Calculations on LaCrF6 (Fm-3m) with optB86b-vdW+U+SOC yield a largest on-site spin moment of 2.933 μ_B and a magnitude of the largest atomic orbital magnetic moment of 0.045 μ_B. Calculations on Mg2CuTeO6 (P1) with GGA-PBEsol yield a largest on-site spin moment of 0.609 μ_B. Calculations on a freestanding sheet of HfZrVS6 (Cm) (2L) with HSEsol yield a largest on-site spin moment of 1.073 μ_B. With HLE16, we obtain for the (110) surface of Cu2Ge3O8 (C2/m) (9.7 Å film) (remark: not the ground state) a largest on-site spin moment of 0.489 μ_B. With HSE, we obtain for a sheet of MnTeMoO6 (P21212) (1 layer) (remark: not the ground state) a largest on-site spin moment of 4.590 μ_B. Calculations on a (010)-oriented slab of W2MoVO8 (~10 Å thick, indexed on the ordered crystal's axes) with HSE (remark: doubtful) yield a largest on-site spin moment of 2.103 μ_B. Calculations on wolframite-type NiMoO4 (P2/c) with LDA (remark: not the ground state) yield a largest on-site spin moment of 1.449 μ_B. Experiment gives NiMoO4 (C2/m) an ordered moment of 1.62 μB (for Ni, 1.5 K, neutron powder diffraction). With AM05, we obtain for In2MnZr2S6 (C2/m) (remark: not the ground state) a largest on-site spin moment of 4.414 μ_B. With GGA-PBEsol, we obtain for CrAlF6(11-20) (R-3) (7.4 Å thick layer) a largest on-site spin moment of 2.493 μ_B. Calculations on Ca2Mn2O2SSe (P1) with WC yield a largest on-site spin moment of 4.310 μ_B. With GGA-PBEsol, we obtain for Hf2CoN2(001) (I4/mmm) (5.8 Å thick layer) a largest on-site spin moment of 0.789 μ_B. Calculations on a Zn dopant on a Bi site in Bi2O2Se (I4/mmm) (1-in-10 replacement) with r2SCAN+D4 yield a largest on-site spin moment of 0.193 μ_B. With r²SCAN, we obtain for the (001) surface of cotunnite-type MnF2 (Pnma) (6.9 Å film) (remark: not the ground state) a largest on-site spin moment of 4.411 μ_B. Calculations on Sr2CoTcO6(100) (I4/m) (10.9 Å thick layer) with r²SCAN (remark: not the ground state) yield a largest on-site spin moment of 2.689 μ_B. Calculations on TiCl3 (C2/c) with OFR2 yield a largest on-site spin moment of 0.841 μ_B. Calculations on a Te dopant on an I site (site 3 of 3) in Ba4PI5 (P-1) (1-in-15 replacement) with optB86b-vdW (remark: doubtful: differences from other cells or methods may come from unequal k-meshes, smearings or other settings) yield a largest on-site spin moment of 0.277 μ_B.